Calculated properties

Within PBE, monoclinic Pb4 S1 Se1 Te2 (Pm) (at 0.5 GPa) is found to have a calculated density of 6.400 g cm⁻³, a mean distance to the closest neighbouring atom of 2.908 Å and a ⟨d_NN⟩ (Pb site, 4-fold coordination) of 3.066 Å. Within PBE, trigonal Ce1 Cu1 H1 Si1 (P-3m1) is found to have a calculated density of 6.421 g cm⁻³, a mean distance to the closest neighbouring atom of 2.128 Å, an a-axis lattice constant of 4.095 Å, a c of 8.291 Å and a ⟨d_NN⟩ (Si site, 4-fold coordination) of 2.422 Å. As measured, O1 Ti1 (fcc, Fm-3m) has a density of 4.95 g/cm³. Within PBE, cubic O1 Ti1 (Pm-3m) is found to have a calculated density of 4.682 g cm⁻³, a mean distance to the closest neighbouring atom of 2.040 Å, an a-axis lattice constant of 4.081 Å and a ⟨d_NN⟩ (Ti site, 4-fold coordination) of 2.040 Å. tetragonal Lu1 Mg2 O6 Ta1 (P4/mmm) was studied in r2SCAN, where its calculated density equals 6.193 g cm⁻³, its mean distance to the closest neighbouring atom equals 2.108 Å, its a-axis lattice constant equals 4.056 Å, its c equals 8.158 Å and its ⟨d_NN⟩ (Lu site, 6-fold coordination) equals 2.065 Å. ThIrPb (P-62m) was studied in r2SCAN, where its calculated density equals 14.84 g cm⁻³, its mean distance to the closest neighbouring atom equals 2.953 Å, its a-axis lattice constant equals 7.696 Å, its c equals 4.134 Å and its ⟨d_NN⟩ (Ir site, 9-fold coordination) equals 3.015 Å. Within r2SCAN, tetragonal As1 Cs1 Te2 (P4/mbm) is found to have a calculated density of 4.904 g cm⁻³, a mean distance to the closest neighbouring atom of 3.042 Å, an a-axis lattice constant of 8.996 Å, a c of 3.875 Å and a ⟨d_NN⟩ (Cs site, 14-fold coordination) of 4.076 Å. In the lab, ScCo2 (Fd-3m) shows a = 6.921 Å (C15 Cu2Mg type). ScCo2 (Fd-3m) was studied in PBEsol, where its calculated density equals 6.956 g cm⁻³, its mean distance to the closest neighbouring atom equals 2.533 Å, its a-axis lattice constant equals 6.775 Å and its ⟨d_NN⟩ (Co site, 6-fold coordination) equals 2.395 Å. When Ag2 Y1 (I4/mmm) is measured, a = 3.701, c = 9.201 Å (MoSi2 type). tetragonal Ag2 Y1 (I4/mmm) was studied in PBEsol, where its calculated density equals 8.235 g cm⁻³, its mean distance to the closest neighbouring atom equals 2.979 Å, its a-axis lattice constant equals 3.671 Å, its c equals 9.118 Å and its ⟨d_NN⟩ (Y site, 10-fold coordination) equals 3.022 Å. As measured, ZnTe (zincblende, F-43m) has a density of 5.636 g/cm³. Within PBEsol, ZnTe (P63mc) (started as P63mc (form 2)) is found to have a calculated density of 5.725 g cm⁻³, a mean distance to the closest neighbouring atom of 2.627 Å, an a-axis lattice constant of 4.288 Å, a c of 14.06 Å and a shortest Zn–X distance (X any atom) of 2.624 Å. trigonal Ga2 Li2 Se3 Te1 (P3m1) was studied in PBE+D3(BJ), where its calculated density equals 4.320 g cm⁻³, its mean distance to the closest neighbouring atom equals 2.477 Å, its a-axis lattice constant equals 4.195 Å, its c equals 13.06 Å and its ⟨d_NN⟩ (Li site, 4-fold coordination) equals 2.499 Å. As measured, unstrained AgF (Fm-3m) has a density of 7.076 g/cm³ (293 K). Within PBEsol, AgF (Pm-3m) (-2% biaxial strain in the (001) plane) is found to have a calculated density of 8.293 g cm⁻³, a mean distance to the closest neighbouring atom of 2.547 Å, a shortest F–neighbor distance in the first coordination shell of 2.547 Å, a maximum first-shell F–neighbour separation r_max of 2.547 Å and a relative change in the (001) interplanar spacing of 2.744 %. Within PBE+D3(BJ), hexagonal Cu1 Mg1 O2 (P-6m2) is found to have a calculated density of 3.970 g cm⁻³, a mean distance to the closest neighbouring atom of 1.895 Å, an a-axis lattice constant of 3.279 Å, a c of 16.15 Å and an average O-site bond length (first coordination sphere) of 1.991 Å. Within PBEsol, rhombohedral Bi1 S3 (R3m) is found to have a calculated density of 5.175 g cm⁻³, a mean distance to the closest neighbouring atom of 2.557 Å, an a-axis lattice constant of 4.067 Å, a c of 20.51 Å and a ⟨d_NN⟩ (S site, 6-fold coordination) of 2.937 Å. Within PBE, B1 SnC is found to have a calculated density of 7.852 g cm⁻³, a mean distance to the closest neighbouring atom of 2.400 Å, an a-axis lattice constant of 4.800 Å and a ⟨d_NN⟩ (Sn site, 6-fold coordination) of 2.400 Å. Nb2TiTaO8 (Pmmm) was studied in PBEsol, where its calculated density equals 6.580 g cm⁻³, its mean distance to the closest neighbouring atom equals 1.998 Å, its a-axis lattice constant equals 2.933 Å, its cell parameter along the b axis equals 6.800 Å, its c equals 6.865 Å and its ⟨d_NN⟩ (Ta site, 6-fold coordination) equals 2.006 Å. Within PBEsol, W2RuAl5 (P4/mmm) is found to have a calculated density of 8.515 g cm⁻³, a mean distance to the closest neighbouring atom of 2.684 Å, an a-axis lattice constant of 3.795 Å, a c of 8.173 Å and a ⟨d_NN⟩ (Ru site, 12-fold coordination) of 2.727 Å. trigonal S3 Se1 W2 (P-3m1) was studied in r²SCAN+D3(BJ), where its calculated density equals 8.088 g cm⁻³, its mean distance to the closest neighbouring atom equals 2.427 Å, its a-axis lattice constant equals 3.200 Å, its c equals 25.14 Å and its ⟨d_NN⟩ (W site, 6-fold coordination) equals 2.437 Å. Within PBEsol, trigonal Co1 Ge6 Ni1 Ru1 (P3m1) is found to have a calculated density of 7.806 g cm⁻³, a mean distance to the closest neighbouring atom of 2.435 Å, an a-axis lattice constant of 4.020 Å, a c of 9.947 Å and an average Ge-site bond length (first coordination sphere) of 2.685 Å. Within r2SCAN, cubic Ba1 Sn6 Sr1 (Fm-3m) is found to have a calculated density of 6.583 g cm⁻³, a mean distance to the closest neighbouring atom of 3.470 Å, an a-axis lattice constant of 9.815 Å and a ⟨d_NN⟩ (Sn site, 12-fold coordination) of 3.470 Å. GeBrI (P3m1) was studied in rev-vdW-DF2, where its calculated density equals 4.776 g cm⁻³, its mean distance to the closest neighbouring atom equals 2.903 Å, its a-axis lattice constant equals 4.135 Å, its c equals 6.561 Å and its ⟨d_NN⟩ (Ge site, 6-fold coordination) equals 2.926 Å. Within PBEsol, rhombohedral Ge1 Ru4 Si3 (R3) is found to have a calculated density of 8.828 g cm⁻³, a mean distance to the closest neighbouring atom of 2.395 Å, an a-axis lattice constant of 6.656 Å, a c of 8.253 Å and a ⟨d_NN⟩ (Ru site, 13-fold coordination) of 2.704 Å. tetragonal Al2 Bi1 O6 Y1 (I-42m) was studied in PBE, where its calculated density equals 6.973 g cm⁻³, its mean distance to the closest neighbouring atom equals 2.007 Å, its a-axis lattice constant equals 5.298 Å, its c equals 7.600 Å and its ⟨d_NN⟩ (Bi site, 4-fold coordination) equals 2.449 Å. cubic Ba1 Bi1 Hf1 Na1 O6 (F-43m) was studied in PBEsol, where its calculated density equals 7.533 g cm⁻³, its mean distance to the closest neighbouring atom equals 2.229 Å, its a-axis lattice constant equals 8.280 Å and its ⟨d_NN⟩ (Hf site, 6-fold coordination) equals 2.048 Å. In the lab, Co (Im-3m) shows a = 2.827 Å (bcc). In the lab, Co (α, hcp, P63/mmc) shows a density of 8.9 g/cm³ (293 K). Within PBEsol, bcc Co is found to have a calculated density of 9.225 g cm⁻³, a mean distance to the closest neighbouring atom of 2.397 Å, an a-axis lattice constant of 2.768 Å and a ⟨d_NN⟩ (Co site, 8-fold coordination) of 2.397 Å. rhombohedral Ge1 O10 Zr4 (R-3m) was studied in PBEsol, where its calculated density equals 6.302 g cm⁻³, its mean distance to the closest neighbouring atom equals 2.130 Å, its a-axis lattice constant equals 3.555 Å, its c equals 43.16 Å and its ⟨d_NN⟩ (Ge site, 8-fold coordination) equals 2.095 Å. Within r2SCAN, trigonal As1 Ga2 In1 N2 (P3m1) (at 6 GPa) is found to have a calculated density of 6.600 g cm⁻³, a mean distance to the closest neighbouring atom of 2.046 Å and a ⟨d_NN⟩ (N site, 4-fold coordination) of 1.945 Å. Co3Fe (C2/m) was studied in PBEsol, where its calculated density equals 9.118 g cm⁻³, its mean distance to the closest neighbouring atom equals 2.440 Å, its a-axis lattice constant equals 8.173 Å, its cell parameter along the b axis equals 2.472 Å, its c equals 4.260 Å and its lattice parameter β (conventional cell) equals 100.1 degrees. Within PBE, cubic Mg1 O3 Ta1 (Pm-3m) is found to have a calculated density of 6.611 g cm⁻³, a mean distance to the closest neighbouring atom of 2.161 Å, an a-axis lattice constant of 3.992 Å and a ⟨d_NN⟩ (Ta site, 6-fold coordination) of 1.996 Å. Within PBE, tetragonal Al1 K1 O6 Ta1 Y1 (P4mm) is found to have a calculated density of 5.968 g cm⁻³, a mean distance to the closest neighbouring atom of 2.072 Å, an a-axis lattice constant of 3.930 Å, a c of 7.781 Å and a ⟨d_NN⟩ (Y site, 4-fold coordination) of 2.361 Å. tetragonal Ge2 In2 Li1 (I41/amd) was studied in PBE, where its calculated density equals 5.258 g cm⁻³, its mean distance to the closest neighbouring atom equals 2.871 Å, its a-axis lattice constant equals 4.284 Å, its c equals 26.28 Å and its ⟨d_NN⟩ (Li site, 8-fold coordination) equals 3.032 Å. Within PBEsol, tetragonal Ba2 Cd1 Hg1 O4 (P4/mmm) is found to have a calculated density of 6.612 g cm⁻³, a mean distance to the closest neighbouring atom of 2.235 Å, an a-axis lattice constant of 4.239 Å, a c of 9.108 Å and a ⟨d_NN⟩ (Cd site, 4-fold coordination) of 2.119 Å. When TaRu (Pm-3m) is measured, a = 3.187 Å (diffraction). When TaRu (L1_0, P4/mmm) is measured, the density is 14.83 g/cm³. B2 TaRu was studied in PBEsol, where its calculated density equals 15.12 g cm⁻³, its mean distance to the closest neighbouring atom equals 2.720 Å, its a-axis lattice constant equals 3.140 Å and its ⟨d_NN⟩ (Ta site, 8-fold coordination) equals 2.720 Å.